Simulation summary

Cs5AgO2Te (P4/mmm) / r²SCAN / c33: 37.35 GPa / c44: 5.55 GPa / ν (Hill average): 0.324 / vL (polycrystal): 2.610 km/s / polycrystalline shear wave velocity: 1.331 km/s / elastic Debye temperature θD: 130.4 K
RhCo5 (P-62m) / HSE06 / magnetic moment: 1.8 μ_B/atom
VWIn (P3m1) / r²SCAN / crystallographic density Dx: 11.75 g/cc / average distance from each atom to its closest neighbor: 2.725 Å / cell parameter a: 4.520 Å / c: 2.793 Å / ⟨d⟩ from the In site to its 14 NNs: 2.949 Å
ordered Pd2AgZn0.5Hg0.5 (P4/mmm) / GGA-PBEsol / c33: 170.9 GPa / c44: 84.69 GPa / ν (Hill average): 0.379 / vL (polycrystal): 4.148 km/s / polycrystalline shear wave velocity: 1.833 km/s / elastic Debye temperature θD: 246.9 K
SAsF3 (Pnma) / vdW-DF-cx / CBM effective mass: 1.82 m_e
Sr5Bi2OS (P4/mmm) / GGA-PBEsol / frequency of the lowest Γ-point optical mode (negative values denote imaginary frequencies): -64.55 cm^-1
gallium vanadate (Cmcm), at the lattice parameters of AlVO4 / HSE06+BSE / binding energy Eb of the lowest-energy direct exciton: 1.379 eV / energy of the lowest optically active exciton: 3.642 eV / refractive index n at 589 nm with electron-hole interaction: 2.096
hafnium tin carbide MAX phase (P6_3/mmc) / PET-OMat-S (machine-learned potential) / average volume per atom: 18 A^3/atom
CrNiF6 (R-3) / GGA-PBEsol / maximum atom-resolved spin moment: 1.779 μB
C15H7Cl2N4O2 (P2_1/c) / r2SCAN+D3(BJ) / average volume per atom: 11 A^3/atom [lab value: volume = 11.85 Å³/atom (293 K, diffraction)]
FePd8Cu2 (C2/m), biaxially strained by -2% in the (001) plane / HSE06 / calculated band gap Eg: 0.0 eV
Hf2Ti3CN4 (I4mm), biaxially strained by -1% in the (110) plane / CHGNet 0.3.0 (machine-learned potential) / strain-induced change in total energy: 2.345 meV atom⁻¹ / avg. in-plane stress (+ = tension): -3.526 GPa
Sc3Ni2Cd (P4/mmm) / MS1 / heat of formation: -0.4 eV atom⁻¹
IrC4N2H4Br2 (Cmmm) / HSE06 (remark: doubtful: a missing or small moment may come from starting with too little spin, or none) / average DOS within approximately ±0.4 eV of the Fermi level: 0.214 states/eV per atom
Ba2GaSe4 (P2_1/c) / GGA-PBEsol / heat of formation: -1.4 eV atom⁻¹
In2Sn7 (P-31m) / HSE06 / calculated band gap Eg: 0.0 eV